[RS-DDH] Ag2SiSe2S in Cmc21: calculated Eg^dir = 2.148 eV
[MEAM (force field)] Pt2Al in Pnma, orthorhombic, under biaxial strain of +1% in the (100) plane: cell volume per atom = 14.6 Å^3/atom
[SevenNet-0 (machine-learned potential)] MgY2Ni9 in R3m, rhombohedral: bulk modulus B0 = 137 GPa
[MACE-MPA-0 (machine-learned potential)] Mo2CrTiN4 in P-3m1 (remark: without LO-TO splitting): maximum zone-center phonon frequency (no LO-TO splitting) = 577 1/cm
[DFT (LDA)] carbon diselenide in Pbcn, orthorhombic: electron effective mass = 0.77 mₑ
[rev-vdW-DF2] ruthenium disulphide in P-3m1, trigonal: average DOS within approximately ±0.2 eV of the Fermi level = 1.331 states/eV per atom, Fermi-surface average of vF = 2.262 10⁵ m/s, energy difference ΔE vs. the pyrite-type (Pa-3) polymorph = 400.5 meV atom⁻¹
[DFT-r2SCAN] Au7Pt2 in P-31m: enthalpy of formation = 0.02 eV/atom
[r2SCAN+D3(BJ)] C4H10N2S4 in P21/c, monoclinic: electron effective mass = 1.31 mₑ
[DFT-r2SCAN] In4Ga2AlP7 in R3m, -0.5% uniaxial strain along [1-100]: unit-cell parameter a = 4.024 Å, lattice parameter c = 69.54 Å, crystallographic density Dx = 4.289 g/cm3, mean distance to the closest neighbouring atom = 2.426 Å, minimum first-shell coordination distance d_min of P = 2.354 Å, maximum distance from P to its first-shell neighbors = 2.560 Å
[PET-OMat-S (machine-learned potential)] Zr2Ti5C3N4 in R3m, rhombohedral: bulk modulus B0 = 249 GPa
[rMS-RPBEl] ordered Ag4Al1.5Ga1.5 in Pm, monoclinic, Pm chemical order, 29% hetero-pairs: average DOS within approximately ±0.4 eV of the Fermi level = 0.282 states/eV per atom
[r2SCAN+rVV10] MoSn4C5 in P3m1, trigonal: enthalpy of formation = 0.74 eV/atom
[GFN1-xTB (tight binding)] ordered Si0.5Ge0.4Sn0.1 in Imm2, orthorhombic, uniaxial [001] strain of +1.2%: cell volume per atom = 23.8 Å^3/atom
[HSE06+BSE] RbNa2VO4 in I-42m, tetragonal, in the KNa2VO4 lattice: exciton binding energy (lowest direct state) = 2.699 eV, energy of the first bright exciton = 3.314 eV, RI at 589 nm (incl. excitons) = 1.766
[DFT-PBEsol] TaPtSi in Pnma: bulk modulus B0 = 244 GPa
[DFT-r2SCAN] SrNiCuAu in Pm, monoclinic: average DOS within approximately ±0.2 eV of the Fermi level = 0.460 states/eV per atom
[evGW0@r2SCAN] ordered InTe0.5Se0.5 in P-6m2, hexagonal: calculated band gap = 0.94 eV
[SevenNet-0 (machine-learned potential)] In4C3 in R-3m, rhombohedral: c44 = 42.37 GPa, ν_VRH = 0.332, polycrystalline longitudinal elastic wave velocity vl = 5.340 km s⁻¹, vt (polycrystal) = 2.676 km s⁻¹, elastic Debye temperature θD = 349.9 K
[DFT-PBEsol] Mn3Sn2 in Pnma, orthorhombic, under biaxial strain of -2.25% in the (001) plane: cell volume per atom = 15.3 Å^3/atom
[GLLB-SC] laughing gas in Pnma, orthorhombic, at a pressure of 8 GPa (remark: doubtful): electron effective mass = 3.02 mₑ
[DFT-PBEsol] MnP-type tungsten phosphide in Pnma, orthorhombic: elastic Debye temperature θD = 444.6 K [experiment: Debye temperature 472 K (single crystal, calorimetric, low-temperature specific heat)]
[DFT-r2SCAN] ordered Sc0.5Al0.5N in Cm, monoclinic: unit-cell parameter a = 13.22 Å, b = 3.053 Å, lattice parameter c = 6.103 Å, crystallographic density Dx = 4.154 g/cm3, mean distance to the closest neighbouring atom = 2.055 Å, conventional unit cell angle β = 103.3 degrees
[DFT-PBEsol] Ti2RuNi2Ag5 in P4/mmm: magnetic moment per atom = 0.16 μB/atom
[DFT (LDA)] K2GeI6 in I4/m, tetragonal: calculated band gap = 0.30 eV
[DFT-HSE06] Ca2OS in Pmmn, orthorhombic: calculated band gap = 3.53 eV
[TPSS] MgTi3N in Pm-3m, cubic: average DOS within approximately ±0.2 eV of the Fermi level = 0.635 states/eV per atom
[DFT-r2SCAN] Hf2ReMn3 in R-3m, rhombohedral: enthalpy of formation = -0.24 eV/atom
[PBEsol+DMFT] Cr5Se4 in I4/m: largest screened d-shell local moment in the paramagnetic phase = 0.473 μ_B, highest instantaneous on-site magnetic moment of the d electrons = 1.951 μ_B
[DFT-PBEsol] Ta4NbV3Fe4 in P2/m: bulk modulus B0 = 240 GPa
[PET-OMAD-S (machine-learned potential)] Li2HgSiSe4 in Ama2: cell volume per atom = 23.9 Å^3/atom
[DFT-PBEsol] ZnNi5 in P6/mmm, hexagonal: cell volume per atom = 11.8 Å^3/atom
[MACE-MPA-0 (machine-learned potential)] MgIr2O6 in P42/mnm, tetragonal: enthalpy of formation = -1.33 eV/atom